{"formula": "vanadium titanium oxide V₂Ti₂O₇", "sg": "C2/m, No. 12", "case": "(010) surface plane, 12.8 Å thick film", "xc": "r²SCAN", "E_surf [J/m2]": 1.20}
{"formula": "niobium selenide Nb₅Se₄", "sg": "I4/m, No. 87", "case": "Fe at the Nb position (FeNb) (7-fold site), 1 of 15 replaced", "xc": "GGA-PBEsol", "density of electronic states g(E) within roughly 0.4 eV on either side of the Fermi level [states/eV per atom]": 0.553, "spin polarization ratio near the Fermi energy [%]": -12.23, "total spin magnetic moment of the cell [μB]": 2.76, "maximum site-projected spin moment [μB]": 2.504}
{"formula": "Cu₃CoMo₄Nb₄Ti₄", "sg": "P4̄3m, No. 215", "xc": "HISS", "computed band gap E_g [eV]": 0.00}
{"formula": "Pd₃Sr₂AsP₂", "sg": "Immm, No. 71", "case": "neutral Pd vacancy (VPd) (site 2 of 4), 32 atoms per supercell, pure elements as reference", "xc": "r2SCAN+SOC", "remark": "doubtful: it includes the strain energy of another functional's geometry", "formation energy E_f [eV]": 1.16}
{"formula": "cesium manganese vanadium chloride CsMnVCl₆", "sg": "P312, No. 149", "xc": "HSE", "maximum site-projected spin moment [μB]": 4.571}
{"formula": "Pb2Sn4S3Se3", "sg": "P2/m", "case": "(110) surface, 7.2 Å film", "xc": "r2SCAN+rVV10", "electron affinity χ [eV]": 4.36}
{"formula": "PtTiNb2S8", "sg": "P3m1", "case": "W substituting for Nb (site 2 of 2), 1 in 8", "xc": "HSE06+D3(BJ)", "density of electronic states g(E) within roughly 0.4 eV on either side of the Fermi level [states/eV per atom]": 0.266}
{"formula": "intermetallic Mg₅PdZn₂", "sg": "Fmmm, No. 69", "case": "neutral Pd vacancy (VPd), supercell of 32 atoms", "xc": "HISS", "density of electronic states g(E) within roughly 0.4 eV on either side of the Fermi level [states/eV per atom]": 0.267}
{"formula": "huntite-type Al₃YB₄O₁₂", "case": "In at the B position (InB) (site 1 of 2), 1 of 8 replaced", "xc": "MVS", "computed maximum gap around the Fermi energy [eV]": 5.250, "computed electronic gap between occupied and empty levels [eV]": 5.250, "measured": "undoped Al3YB4O12 (R32): optical gap = 7.29 eV (vacuum-ultraviolet transmission cutoff)"}
{"formula": "intermetallic Ca₂LaRh", "sg": "Cmcm, No. 63", "case": "Co at the Rh position (CoRh), 1 of 6 replaced", "xc": "OFR2", "density of electronic states g(E) within roughly 0.4 eV on either side of the Fermi level [states/eV per atom]": 0.775}
{"formula": "iron aluminum germanide Fe₂AlGe", "sg": "P4/mmm, No. 123", "case": "neutral Al on the Ge site (AlGe), supercell of 32 atoms", "xc": "MS-B86bl", "density of electronic states g(E) within roughly 0.4 eV on either side of the Fermi level [states/eV per atom]": 0.733, "spin polarization ratio near the Fermi energy [%]": -30.97, "maximum site-projected spin moment [μB]": 0.376}
{"formula": "A15 AuV₃", "sg": "Pm3̄n, No. 223", "case": "Ti at the Au position (Ti_Au), 1 of 8 replaced", "xc": "MS-PBEl", "density of electronic states g(E) within roughly 0.4 eV on either side of the Fermi level [states/eV per atom]": 1.228}
{"formula": "Pd₂AsTe", "sg": "P6̄m2, No. 187", "xc": "GGA-PBEsol", "average volume per atom [Å³/atom]": 19.1}
{"formula": "Y₆PAs₅", "sg": "C2/m, No. 12", "case": "Zr at the Y position (ZrY) (site 1 of 2), 1 of 18 replaced", "xc": "BLYP", "remark": "doubtful", "density of electronic states g(E) within roughly 0.4 eV on either side of the Fermi level [states/eV per atom]": 0.146}
{"formula": "tetradymite-type Bi2Te2Se", "sg": "R-3m", "case": "I substituting for Te, 1 in 14", "xc": "PET-OMat-S+D3(BJ) (machine-learned potential)", "substitutional energy [eV]": -0.35}
{"formula": "intermetallic Sc₂Pd₂Ag", "sg": "P4/mbm, No. 127", "case": "(100) surface plane, 14.7 Å thick film", "xc": "HSE", "remark": "doubtful", "density of electronic states g(E) within roughly 0.2 eV on either side of the Fermi level [states/eV per atom]": 0.610}
{"formula": "iridium aluminum germanide Ir₂Al₈Ge", "sg": "C2/m, No. 12", "xc": "GGA-PBEsol", "ΔE_f [eV atom⁻¹]": -0.46}
{"formula": "intermetallic Sr₂CaAu", "sg": "Pnma, No. 62", "xc": "optB86b-vdW", "remark": "doubtful: it includes the strain energy of another functional's geometry", "ΔE_f [eV atom⁻¹]": -0.45}
{"formula": "intermetallic VNi", "sg": "P4/nmm, No. 129", "case": "(110) surface plane, 10.4 Å thick film", "xc": "r²SCAN", "density of electronic states g(E) within roughly 0.2 eV on either side of the Fermi level [states/eV per atom]": 0.968}
{"formula": "intermetallic Rh₂NiAl₃", "sg": "P4/mmm, No. 123", "case": "neutral Ni vacancy (VNi), 24 atoms per supercell, pure elements as reference", "xc": "HSE", "remark": "doubtful: it includes the strain energy of another functional's geometry", "formation energy E_f [eV]": 1.21}
{"formula": "Ag₂CaGeS₄", "sg": "I222, No. 23", "case": "(100) surface plane, 6.8 Å thick film", "xc": "GGA-PBEsol", "ionization energy [eV]": 5.67}
{"formula": "SrPdSb", "sg": "P63/mmc", "case": "(11-20) surface, 4.5 Å film", "xc": "r²SCAN", "mean distance to the closest neighbouring atom [angstrom]": 2.782, "z_max − z_min of the slab's atomic positions [angstrom]": 3.386, "minimum nearest-neighbour distance [angstrom]": 2.590}
{"formula": "Bi2Te3-type In₂Te₃", "case": "Sb at the In position (SbIn), 1 of 14 replaced", "xc": "HSE06+D3(BJ)", "density of electronic states g(E) within roughly 0.4 eV on either side of the Fermi level [states/eV per atom]": 0.159}
{"formula": "intermetallic Ca₃MgIn₄", "sg": "P4/mmm, No. 123", "xc": "r2SCAN+D3(BJ)", "ΔE_f [eV atom⁻¹]": -0.50}